Calculated properties

At the r2SCAN+rVV10 level, CaNb₂F₁₂ [C2] (remark: without LO-TO splitting) shows a top zone-centre optical mode of 746 cm^-1.

According to DFT-r2SCAN, Ag₂Nb₄O₁₁ [Cc] (remark: without LO-TO splitting) has a top zone-centre optical mode of 866 cm^-1.

At the DFT-r2SCAN level, Zr₂Ru₃Sb₂ [R3m] (remark: without LO-TO splitting) shows a top zone-centre optical mode of 222 cm^-1.

According to r2SCAN+rVV10, AuAlTe₂ [Ibam] (remark: without LO-TO splitting) has a top zone-centre optical mode of 356 cm^-1.

According to DFT-r2SCAN, KTl₂InF₆ [I4/m] (remark: has imaginary modes; without LO-TO splitting) has a top zone-centre optical mode of 492 cm^-1.

According to r2SCAN+U, 2H-BaCoO₃ (remark: has imaginary modes; without LO-TO splitting) has a top zone-centre optical mode of 655 cm^-1.

According to r2SCAN+U, MnW(PO₄)₂ [P2₁/m] (remark: without LO-TO splitting) has a top zone-centre optical mode of 1261 cm^-1.

According to DFT-r2SCAN, CaBi₂ZrO₆ [R3] (remark: without LO-TO splitting) has a top zone-centre optical mode of 647 cm^-1.

At the DFT-r2SCAN level, Sr₁₀Al₄Si₆O [Immm] (remark: has imaginary modes; without LO-TO splitting) shows a top zone-centre optical mode of 385 cm^-1.

At the DFT-r2SCAN level, Cu₂FeSnS₄ [P4̄2m] (remark: without LO-TO splitting) shows a top zone-centre optical mode of 323 cm^-1. When Cu2FeSnS4 (I-42m) is measured, the highest zone-centre phonon is 350 cm⁻¹ (nanostructure, 295 K, far-infrared reflectivity).

According to DFT-r2SCAN, SrAuO₂ [C2/m] (remark: without LO-TO splitting) has a top zone-centre optical mode of 588 cm^-1.

At the r2SCAN+rVV10 level, GeAs [R3m] (remark: without LO-TO splitting) shows a top zone-centre optical mode of 316 cm^-1. In the lab, GeAs (C2/m) shows a highest zone-centre phonon of 308 cm⁻¹ (single crystal, polarized Raman).

According to r2SCAN+U, Sr₂Mn₂O₅ [Pbam] (remark: without LO-TO splitting) has a top zone-centre optical mode of 646 cm^-1.

At the r2SCAN+U level, CaFeO2Cl [C2/m] (remark: without LO-TO splitting) shows a top zone-centre optical mode of 634 cm^-1.

According to DFT-r2SCAN, CaY₂F₈ [Fmm2] (remark: without LO-TO splitting) has a top zone-centre optical mode of 496 cm^-1.

At the r2SCAN+rVV10 level, Cs₃BS₃ [P2₁/c] (remark: without LO-TO splitting) shows a top zone-centre optical mode of 809 cm^-1.

At the DFT-r2SCAN level, Ag2HgSiS4 [Pmn21] (remark: without LO-TO splitting) shows a top zone-centre optical mode of 514 cm^-1.

At the DFT-r2SCAN level, AuCrS₂ [R3̄m] (remark: without LO-TO splitting) shows a top zone-centre optical mode of 425 cm^-1.

According to r2SCAN+rVV10, K₆MnS₄ [P6₃mc] (remark: without LO-TO splitting) has a top zone-centre optical mode of 269 cm^-1.

According to DFT-r2SCAN, Co3Sn2S2 [R-3m] (remark: without LO-TO splitting) has a top zone-centre optical mode of 420 cm^-1. In the lab, it shows a highest zone-centre phonon of 385.1 cm⁻¹ (Helicity-resolved Raman scattering at room temperature).

At the DFT-r2SCAN level, BaIrO5 [P-1] (remark: without LO-TO splitting) shows a top zone-centre optical mode of 795 cm^-1.

According to r2SCAN+rVV10, Sr₅CaSe₆ [C2/m] (remark: without LO-TO splitting) has a top zone-centre optical mode of 190 cm^-1.

According to DFT-r2SCAN, LiSmGe [P6̄2m] (remark: without LO-TO splitting) has a top zone-centre optical mode of 369 cm^-1.

According to DFT-r2SCAN, ZrTaC₂ [R3̄m] (remark: without LO-TO splitting) has a top zone-centre optical mode of 697 cm^-1.

At the DFT-r2SCAN level, Li(H2SeO3)(HSeO3) [Pc] (remark: without LO-TO splitting) shows a top zone-centre optical mode of 3224 cm^-1.

According to r2SCAN+U, K₃V₃O₈ [P3̄m1] (remark: without LO-TO splitting) has a top zone-centre optical mode of 967 cm^-1.

At the DFT-r2SCAN level, AgCuHgSiSe4 [I-4] (remark: without LO-TO splitting) shows a top zone-centre optical mode of 397 cm^-1.

At the r2SCAN+U level, Ca₂MnGaO₅ [Pnma] (remark: without LO-TO splitting) shows a top zone-centre optical mode of 705 cm^-1.

According to DFT-r2SCAN, CaAl2TiO6 [C2/c] (remark: has imaginary modes; without LO-TO splitting) has a top zone-centre optical mode of 857 cm^-1.

According to r2SCAN+rVV10, PdF₂ [P2₁/c] (remark: without LO-TO splitting) has a top zone-centre optical mode of 525 cm^-1.

According to DFT-r2SCAN, GdLu₇O₁₂ [I2₁2₁2₁] (remark: without LO-TO splitting) has a top zone-centre optical mode of 611 cm^-1.

At the DFT-r2SCAN level, KYP4O12 [C2/c] (remark: without LO-TO splitting) shows a top zone-centre optical mode of 1356 cm^-1.